Task: estimate the PET-OMat-S (machine-learned potential) result for Ru₄OsCrNb₆ (Immm).
Answer: heat of formation -0.16 eV/atom

Task: estimate the GGA-PBEsol result for Ag₂EuSi₂ (I4/mmm) (under biaxial strain of -0.8% in the (110) plane).
Answer: lattice constant a 4.208 Å, lattice parameter c 10.42 Å, volumetric mass density 7.627 g cm⁻³, mean NN distance 2.576 Å, distance from europium to the closest atom in its first coordination shell 3.167 Å and maximum distance from Eu to its first-shell neighbors 3.349 Å
Experiment gives unstrained Ag2EuSi2 (I4/mmm) a = 4.309, c = 10.49 Å (diffraction).

Task: estimate the DD-PBE0 result for IrSF (P3m1).
Answer: calculated band gap Eg 2.15 eV

Q: What does PBEsol+DMFT give for Ti7In (Cmmm) (at 3 GPa)?
A: The largest lasting magnetic moment of any d shell in the paramagnetic regime is 0.348 μ_B, the largest instantaneous d-shell magnetic moment is 1.696 μ_B and the QP mass enhancement is 1.270.

Task: estimate the PET-OMat-S (machine-learned potential) result for Pd₇Sb (Fm-3m).
Answer: heat of formation -0.24 eV/atom

Task: estimate the DFT-LDA result for AgBiTe2 (R-3m) (started as P-3m1) (remark: doubtful: it includes the strain energy of another functional's geometry).
Answer: relative energy E_rel (reference: R3m structure) -205.6 meV atom⁻¹

Task: estimate the r2SCAN+rVV10 result for HfIn₂Br₅I (I4mm).
Answer: V/N 33.6 Å3/atom

Task: estimate the MACE-MPA-0+D3(BJ) (machine-learned potential) result for epsilon-InSe (P-6m2) (uniaxial [11-20] strain of +3.6%, laterally clamped).
Answer: strain energy Es 7.446 meV atom⁻¹ and uniaxial stress (+ tensile, − compressive) 2.105 GPa